Computed values

We ran r2SCAN meta-GGA on Si4B4O7N4H2 (C2) and found that its electronic permittivity by r2SCAN is 2.65.
We ran r2SCAN meta-GGA on MgReB4 (Pbam) and found that its formation energy is -0.22 eV/atom.
When the cadmium hafnate (10-17) surface (R-3) is calculated with r2SCAN meta-GGA, the surface energy is 0.92 J/m2.
When InTi4N5 (R-3m) is calculated with r2SCAN meta-GGA, the formation energy is -1.46 eV/atom.
When K4Hg2PoSe (R-3m) is calculated with r2SCAN+rVV10, the bulk modulus is 20 GPa.
When CaCd3S4 (Pm-3m) is calculated with r2SCAN meta-GGA, the shear modulus is 38 GPa and the Young's modulus is 99 GPa.
We ran r2SCAN meta-GGA on CoRuAlSi (P4/nmm) and found that its shear modulus is 131 GPa and its Young's modulus is 331 GPa.
We ran r2SCAN meta-GGA on the V6TcRh (104) surface (I4/mmm) and found that its surface energy is 3.24 J/m2.
When Sc2ZrGa (P-3m1) is calculated with r2SCAN meta-GGA (remark: the magnetic order is undecided), the net magnetic moment is 0.22 μB/atom.
When zinc-blende beryllium selenide (F-43m) is calculated with HSE06 hybrid DFT, the net magnetic moment is 0.00 μB/atom.
We ran r2SCAN meta-GGA on Sc15VRu8OsPt7 (Cm) and found that its energy above competing phases is 42 meV/atom, its cohesive energy is 6.04 eV/atom and its states at Fermi level is 0.24 per eV per atom.
Experiment gives Be3N2 (Ia-3) a band gap of 3.8 eV (film, ellipsometry). We ran HSE06 hybrid DFT on alpha-beryllium nitride and found that its computed band gap is 4.57 eV.
We ran r2SCAN meta-GGA on WTc2Si (P4/mmm) and found that its bulk modulus is 297 GPa.
Measurements on SiO2 (amorphous) find an ionisation energy of 9.4 eV. We ran r2SCAN meta-GGA on the (100) surface of SiO2 (I-42d) and found that its ionization energy is 8.66 eV.
When the Ta3Be2Si (113) surface (Cmcm) is calculated with r2SCAN meta-GGA, the surface energy is 2.92 J/m2.
When LiLaCo2O5 (P21/m) is calculated with r2SCAN meta-GGA, the bulk modulus is 157 GPa.